crystal, space group, system, functional, remark, result, experimental value
orthorhombic SiP, Cmc21, -, r2SCAN+rVV10, -, cell volume per atom 20.7 Å³/atom, "volume 20.64 Å³/atom (293 K, diffraction)"
Cu3Ge2Nb2O12, Pn-3, -, r2SCAN+U, -, r2SCAN+U full-QHA orientation-averaged linear expansion coefficient α_L(300 K) 5.5 ×10⁻⁶ K⁻¹; degree of cancellation of the positive thermal expansivity contribution by negative-γ phonon modes at T = 300 K (Hubbard-corrected r2SCAN) 0.00 %, -
TlNdP2S7, P21/c, (100) surface, r2SCAN+rVV10, -, surface energy 0.23 J/m^2, -
Cu3Se2, Ia-3d, no spin, r2SCAN, -, ΔH_f -0.04 eV/atom, "Cu3Se2 (P-421m): formation enthalpy -96.8 kJ/mol, or -0.20065 eV/atom (298 K)"
Ru2GeSi, P21, -, r2SCAN, -, modulus of rigidity 101 GPa; Young's modulus 259 GPa, -
CsCl-type CuSc, -, -, r2SCAN with the RPA's correction, -, RPA-corrected mean E_vac for a set of vacancies 1.60 eV, -
Ta2Ti2O9, C2/c, (010) facet, r2SCAN, -, surface energy 1.06 J/m^2, -
NbSc4C4Br, R-3m, -, r2SCAN, -, magnetic moment 0.00 μB per atom, -
(CH4)8(CS2), C2, B dopant on a C site (BC), "the study of a defect (r2SCAN+rVV10, against HSE06's band edges)", -, "energy of formation of the defect with the Fermi energy at the gap centre, in the growth limit that favours it 1.33 eV", -
TaBe3N3, P63/mmc, (10-13) facet, r2SCAN, may be polar, surface energy 2.01 J/m^2, -
PtCa8Ge15O40, P2, -, r2SCANh, -, calculated band gap with SOC 3.87 eV; ΔE vs. competing phases -1 meV atom⁻¹, -
Pb2Nb5Te2, I4/mmm, -, r2SCAN+rVV10, -, ΔH_f -0.15 eV/atom, -
Re2O7, P21/c, -, HSE06, -, calculated E_gap 4.30 eV, -
W3Y2O12, P213, -, r2SCAN, -, cell volume per atom 22.3 Å³/atom, -
LaNbO4, P21/c, -, HSE06, -, magnetic moment 0.00 μB per atom, -
CdGeO3, C2/c, -, NEVPT2, -, position of the ³T_2(³F) band of Ni²⁺ 0.87 eV; position of the ³A_2(³F) → ³T_1(³F) band of Ni²⁺ 1.49 eV; Ni(II) ³T1(P) d–d band energy 3.15 eV, -
AlVFe2, P4/mmm, -, r2SCAN, -, density ρ 6.96 g/cm³; ΔE vs. competing phases 19 meV atom⁻¹; atomisation energy per atom 4.64 eV/atom, -
ordered In1.5Ga0.5O3, Ia-3, -, "the study of doping limits (r2SCAN, against HSE06's band edges)", -, "lowest Fermi level attainable by p-type doping, referenced to the VBM 1.01 eV; n-type doping limit (E_CBM − E_F) -1.63 eV", -
Li3Cu3Zn2Al6S14, C222, -, HSE06, -, calculated E_gap 3.23 eV, -
AgPt6Hf, R-3m, -, r2SCAN, -, ΔH_f -0.59 eV/atom, -
W4BaN5, P4/mmm, (110) facet, r2SCAN+rVV10, -, work function 3.92 eV, -
Co6TiGe6, P6/mmm, (11-23) facet, r2SCAN, -, surface energy 1.74 J/m^2, -
SnHf18NiBe17Cs2Te17, C2, -, r2SCAN+rVV10, -, cell volume per atom 25.1 Å³/atom, -
Cu2S, P43212, -, r2SCAN, -, ΔH_f -0.20 eV/atom, Cu2S (orthorhombic): formation enthalpy -79.5 kJ/mol (298 K)